Relaxed structures from a DFT study of Ba on Hf's site in HfSiO4 (I41/amd)

They can include metastable forms and reference structures, such as a clean host or a free molecule. Learned potentials proposed many of the starting structures, and made any amorphous part.

A periodic cell (BaHf15O64Si16, charge -1, net moment 1 μB), relaxed in DD-RSH-CAM with forces of up to 0.20 eV/Å left:
96
Lattice="6.5812 -6.5812 5.9708 6.5812 6.5812 5.9708 -6.5812 -6.5812 5.9708" pbc="T T T"
O -1.205 -1.611 2.654
O 1.207 -1.611 2.655
Si 0.001 -1.636 3.728
Hf 3.321 1.655 3.738
O 3.258 -2.84 4.119
O 3.265 -0.432 4.12
O 0.001 -2.865 4.761
O 0.001 -0.405 4.758
Hf 0 -4.922 5.242
Si 3.165 -1.636 5.197
O -4.51 -4.916 5.615
O -2.097 -4.918 5.647
O 2.099 -4.918 5.647
O 4.512 -4.915 5.615
O 4.497 1.64 5.63
O 2.094 1.639 5.667
O 1.923 -1.636 6.202
O 4.23 -1.634 6.358
Si -3.314 -4.919 6.708
Si 3.315 -4.919 6.708
Hf 0 -1.656 6.724
Ba 6.587 -1.7 6.73
Si 3.308 1.64 6.722
Hf 6.582 4.907 6.708
O 6.583 -4.098 7.074
O 0.001 -3.733 7.118
O 6.582 0.655 7.078
O 6.582 -6.202 7.205
O 0.001 -6.13 7.15
O 6.582 2.975 7.202
O -3.319 -6.13 7.774
O 3.32 -6.13 7.774
O -3.309 -3.732 7.804
O 3.31 -3.732 7.804
O 3.302 0.452 7.813
O 3.315 2.853 7.784
Hf -3.297 -8.217 8.186
Hf 3.298 -8.217 8.187
Si 0.001 -4.922 8.208
Hf 3.294 -1.639 8.233
Si 6.582 1.738 8.227
Si 6.582 -5.101 8.355
O -1.219 -8.223 8.55
O 1.22 -8.223 8.549
O -1.206 -1.655 8.635
O 1.207 -1.655 8.635
O 5.264 -1.67 8.905
O 7.9 -1.67 8.906
O -1.216 -4.882 9.258
O 1.218 -4.882 9.258
O 5.364 -4.944 9.344
O 7.8 -4.944 9.344
O 5.381 1.664 9.304
O 7.783 1.664 9.305
Si 0.001 -8.227 9.61
Hf 3.262 -4.927 9.71
Si 0 -1.667 9.7
Hf 3.308 1.65 9.7
Hf 9.855 1.649 9.698
Si 6.582 -1.648 9.803
O 3.325 -9.421 10.089
O 3.318 -7.013 10.09
O 3.231 -0.417 10.146
O 9.933 -0.418 10.146
O 3.22 -2.865 10.151
O 9.944 -2.865 10.151
O 0 -9.56 10.493
O 0.001 -6.929 10.529
O 0 -2.86 10.783
O 0 -0.453 10.77
O 6.582 -2.865 10.87
O 6.582 -0.42 10.853
Hf 0.002 -11.541 11.035
Si 3.417 -8.217 11.168
Hf 0.002 -4.96 11.182
Si 3.272 -1.639 11.191
Si 9.892 -1.639 11.191
Hf 6.582 -4.938 11.256
O 2.085 -4.941 11.601
O 4.489 -4.943 11.638
O 4.659 -8.217 12.172
O 2.351 -8.215 12.328
O 2.076 -1.633 12.277
O 4.48 -1.641 12.252
O 8.684 -1.641 12.252
O 11.088 -1.633 12.277
Si 3.274 -4.942 12.693
Hf 6.582 -1.633 12.686
O 6.582 -6.147 13.083
O 6.582 -3.74 13.127
O 3.281 -6.13 13.784
O 3.267 -3.728 13.755
Hf 3.287 -8.221 14.201
Si 6.582 -4.96 14.16
O 5.363 -5.013 15.207
O 7.801 -5.013 15.207
